[MACE-MPA-0 (machine-learned potential)] FeO4Sb in F222: atomic volume = 13.0 Å³/atom
[DFT-PBE] CMo2P3Ru2 in P3m1, biaxial ε∥ = +1.5%, (0001) plane: atomic volume = 13.5 Å³/atom
[r2SCAN+rVV10] MoSe4Zr in P-6m2: atomic volume = 23.0 Å³/atom
[DFT-PBEsol] CdPdSi in Fmmm, at a pressure of 1.5 GPa: atomic volume = 16.5 Å³/atom
[DFT-PBEsol] ordered Zn0.5Cd0.5Ga2O4 in F-43m, biaxial ε∥ = -4.5%, (001) plane: atomic volume = 10.6 Å³/atom
[PET-OMat-S (machine-learned potential)] TlSbTe2 in P4/mmm: atomic volume = 31.0 Å³/atom [expt.: TlSbTe2 (R-3m): volume 32.93 Å³/atom (diffraction)]
[PW91] zinc-blende InP in F-43m: atomic volume = 26.2 Å³/atom [expt.: volume 25.03 Å³/atom (diffraction)]
[DFT (LDA)] ordered Sr0.5Ca0.5SnO3 in Pmma, ordered, space group Pmma, 33% unlike pairs: atomic volume = 12.6 Å³/atom
[PET-OMAD-S (machine-learned potential)] tetragonal BaO3Ti in P4mm, biaxial ε∥ = +0.75%, (001) plane: atomic volume = 12.8 Å³/atom [expt.: unstrained BaO3Ti (P4mm): volume 12.86 Å³/atom (diffraction)]
[PET-MAD-S 1.6 (machine-learned potential)] TeZn in F-43m: atomic volume = 28.5 Å³/atom [expt.: volume 28.22 Å³/atom (diffraction)]
[PET-OMat-S (machine-learned potential)] O8TiV3 in Immm: atomic volume = 10.4 Å³/atom
[DFT-PBE] Mo2SbS2 in P21/m: atomic volume = 19.3 Å³/atom [expt.: volume 18.68 Å³/atom (diffraction)]
[SevenNet-l3i5 (machine-learned potential)] ordered Ta1.5Nb0.5O5 in Amm2, biaxial ε∥ = +1.6%, (001) plane: atomic volume = 18.3 Å³/atom
[SCAN] 3C-SiC in F-43m, -1% biaxial strain in the (001) plane: atomic volume = 10.2 Å³/atom [expt.: unstrained SiC (F-43m): volume 10.35 Å³/atom (diffraction)]
[SevenNet-l3i5 (machine-learned potential)] Sc2PbSnO6 in Pmm2: atomic volume = 16.0 Å³/atom
[DFT-PBEsol] NbO4Y in P2_1/c: atomic volume = 13.0 Å³/atom [expt.: NbO4Y (C2/c): volume 12.22 Å³/atom (diffraction)]